Simulation summary

With DFT-HSE06, we obtain for a copper atom occupying a silver lattice site (CuAg) in Pt3Ag [#187] (on 1 of 9 sublattice sites) a density of electronic states g(E) within roughly 0.4 eV on either side of the Fermi level of 0.682 states/eV per atom.

With DFT-HSE06, we obtain for neutral silver on the iridium site (AgIr) (14-fold site) in Sc4Ir3Ag [#166] (calculated in a cell of 32 atoms) a density of electronic states g(E) within roughly 0.4 eV on either side of the Fermi level of 0.402 states/eV per atom.

Calculations on Zr3Ta5C8 [Cm] with HISS yield a density of electronic states g(E) within roughly 0.4 eV on either side of the Fermi level of 0.208 states/eV per atom.

Calculations on a neutral interstitial boron atom (B_i) in Mg2YAg [#63] (calculated in a cell of 32 atoms) with DFT-PBEsol yield a density of electronic states g(E) within roughly 0.4 eV on either side of the Fermi level of 0.609 states/eV per atom.

With DFT-PBEsol, we obtain for a copper atom occupying a magnesium lattice site (CuMg) (next to 12 Co, 3 Mg and 1 Nb) in Mg3NbCo8 [#156] (on 1 of 9 sublattice sites) a density of electronic states g(E) within roughly 0.4 eV on either side of the Fermi level of 1.167 states/eV per atom, a spin polarization near EF of -39.16 %, a net spin magnetic moment per cell of 24.38 μ_B and a maximum local spin moment of 1.341 μ_B.

With DFT-HSE06, we obtain for a neutral interstitial oxygen atom (O_i) in BaCu2In [#166] (calculated in a cell of 32 atoms) a density of electronic states g(E) within roughly 0.4 eV on either side of the Fermi level of 0.405 states/eV per atom.

With OFR2, we obtain for a rhenium atom occupying a platinum lattice site (RePt) (site 1 of 2) in D024 TiPt3 (on 1 of 24 sublattice sites) (remark: doubtful: the average over energy may be far from the value at the Fermi level itself, and can even change the other way) a density of electronic states g(E) within roughly 0.4 eV on either side of the Fermi level of 0.503 states/eV per atom.

Calculations on ScTe [#194] with DFT-r2SCAN yield a density of electronic states g(E) within roughly 0.4 eV on either side of the Fermi level of 0.650 states/eV per atom.

Calculations on a manganese atom occupying a nickel lattice site (MnNi) in awaruite (Ni3Fe) (on 1 of 24 sublattice sites) with BEEF-vdW yield a density of electronic states g(E) within roughly 0.4 eV on either side of the Fermi level of 0.887 states/eV per atom, a spin polarization near EF of -59.77 %, a net spin magnetic moment per cell of 40.28 μ_B and a maximum local spin moment of 3.094 μ_B.

With MS1, we obtain for a neutral Zr vacancy (next to 4 C and 2 N) in HfZr3CN3 [P4mm] (32-atom cell) a density of electronic states g(E) within roughly 0.4 eV on either side of the Fermi level of 0.210 states/eV per atom.

Calculations on an iridium atom occupying a ruthenium lattice site (IrRu) in L12 NbRu3 (on 1 of 24 sublattice sites) with DFT-HSE06 yield a density of electronic states g(E) within roughly 0.4 eV on either side of the Fermi level of 0.824 states/eV per atom.

With DFT-PBEsol, we obtain for neutral bismuth on the copper site (BiCu) in AgCuBiO4 [#74] (calculated in a cell of 28 atoms) a density of electronic states g(E) within roughly 0.4 eV on either side of the Fermi level of 0.350 states/eV per atom, a spin polarization near EF of 9.27 %, a net spin magnetic moment per cell of 1.657 μ_B and a maximum local spin moment of 0.530 μ_B.

Calculations on a neutral vacancy on the palladium sublattice (VPd) in ZrIr2Pd [#123] (calculated in a cell of 32 atoms) with DFT (LDA) yield a density of electronic states g(E) within roughly 0.4 eV on either side of the Fermi level of 0.759 states/eV per atom.

With DFT-r2SCAN, we obtain for CaPtNiGe2 [#22] a density of electronic states g(E) within roughly 0.4 eV on either side of the Fermi level of 0.578 states/eV per atom.

With r2SCAN+SOC, we obtain for a neutral Cu vacancy (5-fold site) in Sr2AgCu3P4 [P-4m2] (30-atom cell) a density of electronic states g(E) within roughly 0.4 eV on either side of the Fermi level of 0.365 states/eV per atom.

With DFT-r2SCAN, we obtain for a neutral arsenic self-interstitial (As_i) in Sr2PdNi3As4 [#115] (calculated in a cell of 30 atoms) a density of electronic states g(E) within roughly 0.4 eV on either side of the Fermi level of 0.450 states/eV per atom.

Calculations on Zn substituting for In (site 3 of 7) in In7N3P3As [Cm] (1 in 14) with DFT-r2SCAN yield a density of electronic states g(E) within roughly 0.4 eV on either side of the Fermi level of 0.122 states/eV per atom.

Calculations on TaNb4Si3 [C2/c] with DFT-r2SCAN yield a density of electronic states g(E) within roughly 0.4 eV on either side of the Fermi level of 0.513 states/eV per atom.

Calculations on a neutral vacancy on the titanium sublattice (VTi) (site 1 of 3) in HfTi3Al2C2 [#156] (calculated in a cell of 32 atoms) with r2SCAN+SOC yield a density of electronic states g(E) within roughly 0.4 eV on either side of the Fermi level of 0.510 states/eV per atom.

Calculations on Ge substituting for Al in LaAg6Al2 [P4/mmm] (1 in 8) with r2SCAN+SOC yield a density of electronic states g(E) within roughly 0.4 eV on either side of the Fermi level of 0.388 states/eV per atom.

Calculations on Co2B [#140] with DFT-PBEsol yield a density of electronic states g(E) within roughly 0.4 eV on either side of the Fermi level of 1.054 states/eV per atom, a spin polarization near EF of -47.82 % and a maximum local spin moment of 0.970 μ_B. Measurements on it find an ordered moment of 0.8 μB (tetragonal CuAl2-type, for Co).

With r2SCAN+SOC, we obtain for Sc4BBrCl4 [#12] a density of electronic states g(E) within roughly 0.4 eV on either side of the Fermi level of 0.374 states/eV per atom.

Calculations on Mn3Ge [#194] with HISS yield a density of electronic states g(E) within roughly 0.4 eV on either side of the Fermi level of 0.425 states/eV per atom, a spin polarization near EF of -48.66 % and a maximum local spin moment of 4.412 μ_B. As measured, Mn3Ge (P63/mmc) has an ordered moment of 2 μB (hexagonal, for Mn, neutron diffraction).

With DFT-r2SCAN, we obtain for a neutral Ti vacancy in TiNbWN3 [P-6] (36-atom cell) (remark: doubtful: the average over energy may be far from the value at the Fermi level itself, and can even change the other way) a density of electronic states g(E) within roughly 0.4 eV on either side of the Fermi level of 0.156 states/eV per atom.

Calculations on a tungsten atom occupying a vanadium lattice site (W_V) in B2 VRu [#221] (on 1 of 16 sublattice sites) with r2SCAN+rVV10 yield a density of electronic states g(E) within roughly 0.4 eV on either side of the Fermi level of 1.275 states/eV per atom.

Calculations on Ti substituting for Zr in Zr3Zn3N [Fd-3m] (1 in 12) with WC yield a density of electronic states g(E) within roughly 0.4 eV on either side of the Fermi level of 0.670 states/eV per atom.

Calculations on an antimony atom occupying a germanium lattice site (SbGe) in Zr4RhGe [#97] (on 1 of 4 sublattice sites) with AM05 yield a density of electronic states g(E) within roughly 0.4 eV on either side of the Fermi level of 1.041 states/eV per atom.

Calculations on Ce substituting for La in La2Rh2In [P4/mbm] (1 in 12) with r2SCAN+SOC yield a density of electronic states g(E) within roughly 0.4 eV on either side of the Fermi level of 0.654 states/eV per atom.

With DFT-HSE06, we obtain for Be substituting for Ag in alpha′-Ag3In [Pm-3m] (1 in 24) a density of electronic states g(E) within roughly 0.4 eV on either side of the Fermi level of 0.258 states/eV per atom.

Calculations on a neutral phosphorus self-interstitial (P_i) in SrPd3P [#12] (calculated in a cell of 30 atoms) with DFT-HSE06 yield a density of electronic states g(E) within roughly 0.4 eV on either side of the Fermi level of 0.255 states/eV per atom.

With DFT-PBEsol, we obtain for BaNiRuGe2 [#119] a density of electronic states g(E) within roughly 0.4 eV on either side of the Fermi level of 0.400 states/eV per atom.

Calculations on Ta substituting for Mo (site 1 of 2) in Mo2RhCo5 [Amm2] (1 in 8) with DFT-r2SCAN (remark: doubtful: the average over energy may be far from the value at the Fermi level itself, and can even change the other way) yield a density of electronic states g(E) within roughly 0.4 eV on either side of the Fermi level of 0.693 states/eV per atom and a spin polarization near EF of -5.31 %.